Calculations on CsFe$_{2}$PSb [Cmcm] with WC yield a density of states within about 0.4 eV of the Fermi level of 0.834 states/eV per atom, a spin polarisation near the Fermi level of -58.55 % and a largest spin moment on one atom of 0.791 μB.
With TM, we obtain for In$_{4}$Pd$_{11}$Si [C2] (two solute atoms far from each other) a density of states within about 0.4 eV of the Fermi level of 0.414 states/eV per atom.
Calculations on TiNbW2N4 [Amm2] with PBEsol yield a density of states within about 0.4 eV of the Fermi level of 0.276 states/eV per atom.
With optB88-vdW, we obtain for Co2B [I4/mcm] a density of states within about 0.4 eV of the Fermi level of 1.075 states/eV per atom, a spin polarisation near the Fermi level of -48.55 % and a largest spin moment on one atom of 0.940 μB. In experiments on Co2B (I4/mcm), the ordered moment is 0.8 μB (tetragonal CuAl2-type, for Co).
With WC, we obtain for a neutral Al-on-P antisite in NiAs-type AlP [P63/mmc] (72-atom cell) a density of states within about 0.4 eV of the Fermi level of 0.151 states/eV per atom.
With HSE06, we obtain for neutral tin on the gallium site in Au$_{3}$GaInSn [P2$_{1}$/m] (periodic cell with 24 atoms) a density of states within about 0.4 eV of the Fermi level of 0.296 states/eV per atom.
With HSE06, we obtain for a niobium-on-vanadium substitution in C$_{2}$P$_{2}$Ti$_{3}$V [P3m1] (1-in-4 replacement) a density of states within about 0.4 eV of the Fermi level of 0.324 states/eV per atom.
Calculations on a neutral Sb-on-Pd antisite (site 2 of 3) in Pd5Cu2Sb [Fmmm] (32-atom cell) with r²SCAN+SOC yield a density of states within about 0.4 eV of the Fermi level of 0.433 states/eV per atom.
Calculations on a chlorine-on-selenium substitution (next to 4 Cr) in Cr$_{5}$MgSe$_{8}$ [I-4m2] (1-in-16 replacement) with r2SCAN yield a density of states within about 0.4 eV of the Fermi level of 0.253 states/eV per atom, a spin polarisation near the Fermi level of 99.98 %, a net spin moment of the cell of 33 μB and a largest spin moment on one atom of 3.947 μB.
Calculations on a platinum-on-aluminum substitution in AlNTi$_{2}$ MAX phase (25% Pt doping) with LDA yield a density of states within about 0.4 eV of the Fermi level of 0.509 states/eV per atom.
Calculations on Nb substituting for Mo (next to 2 V and 6 W) in VW5Mo6 [Immm] (1 in 12) with r²SCAN+SOC yield a density of states within about 0.4 eV of the Fermi level of 0.446 states/eV per atom.
With PBEsol, we obtain for a cobalt-on-nickel substitution (site 1 of 3) in GeNi$_{7}$ [P-6m2] (2.38% Co doping) a density of states within about 0.4 eV of the Fermi level of 1.361 states/eV per atom, a spin polarisation near the Fermi level of -39.17 %, a net spin moment of the cell of 16.63 μB and a largest spin moment on one atom of 1.833 μB.
With PBEsol, we obtain for a niobium-on-titanium substitution in RhTi$_{2}$ [I4/mmm] (10% Nb doping) a density of states within about 0.4 eV of the Fermi level of 0.633 states/eV per atom.
With r2SCAN, we obtain for Al substituting for Ge in Ti2Co3Ge [P63/mmc] (1 in 6) a density of states within about 0.4 eV of the Fermi level of 1.048 states/eV per atom.
With r2SCAN, we obtain for the neutral aluminum vacancy (6-fold site) in Al$_{3}$Ir$_{2}$ [P-3m1] (periodic cell with 45 atoms) a density of states within about 0.4 eV of the Fermi level of 0.460 states/eV per atom.
Calculations on a gallium-on-boron substitution in B$_{12}$Hf [Fm-3m] (2.08% Ga doping) with r²SCAN+rVV10+SOC yield a density of states within about 0.4 eV of the Fermi level of 0.112 states/eV per atom.
With HSE06, we obtain for the neutral barium vacancy (next to 2 Al and 10 Ga) in AlBa$_{2}$Ga$_{3}$ [Fmmm] (periodic cell with 24 atoms) a density of states within about 0.4 eV of the Fermi level of 0.522 states/eV per atom.
Calculations on the neutral palladium vacancy in F$_{6}$PdSb [Fm-3m] (periodic cell with 32 atoms) with HSE06 (remark: doubtful: the run may have ended in a false, metastable or unconverged electronic or spin state) yield a density of states within about 0.4 eV of the Fermi level of 0.250 states/eV per atom.
With r2SCAN, we obtain for a sheet of S$_{4}$Te$_{2}$VZr$_{2}$ a density of states within about 0.4 eV of the Fermi level of 0.333 states/eV per atom, a spin polarisation near the Fermi level of 63.73 % and a largest spin moment on one atom of 1.530 μB.
With r²SCAN+SOC, we obtain for a silicon-on-carbon substitution (site 4 of 4) in C$_{8}$NbTa$_{7}$ [P2/m] (1-in-16 replacement) a density of states within about 0.4 eV of the Fermi level of 0.305 states/eV per atom.
Calculations on As substituting for Si in ZrCoSiGe [R3m] (25% As) with HSE06 yield a density of states within about 0.4 eV of the Fermi level of 0.349 states/eV per atom.
Calculations on a gallium-on-platinum substitution (next to 8 Al and 2 Cu) in Al$_{8}$CuPt$_{2}$Ru [P422] (1-in-8 replacement) with r²SCAN+rVV10 (remark: doubtful: the cells may differ in a second way, such as a distortion that only some of them made, so their differences needn't come from the stated change) yield a density of states within about 0.4 eV of the Fermi level of 0.400 states/eV per atom.
With r²SCAN+D3(BJ)-ATM, we obtain for neutral mercury on the titanium site in CdHg$_{2}$Ti [P4/mmm] (periodic cell with 32 atoms) a density of states within about 0.4 eV of the Fermi level of 0.545 states/eV per atom, a spin polarisation near the Fermi level of -0.07 %, a net spin moment of the cell of 10.72 μB and a largest spin moment on one atom of 1.495 μB.
With rev-vdW-DF2, we obtain for the neutral tantalum vacancy (site 1 of 4) in MoSe$_{10}$Ta$_{4}$ [Cm] (periodic cell with 45 atoms) a density of states within about 0.4 eV of the Fermi level of 0.540 states/eV per atom.